Computed values

- sulvanite Cu3VS4 (P-43m): r2SCANh formation energy -0.75 eV/atom
- orthorhombic palladium diselenide: vdW-DF2 volume 25.9 A^3/atom [measured: volume 21.20 Å³/atom (diffraction)]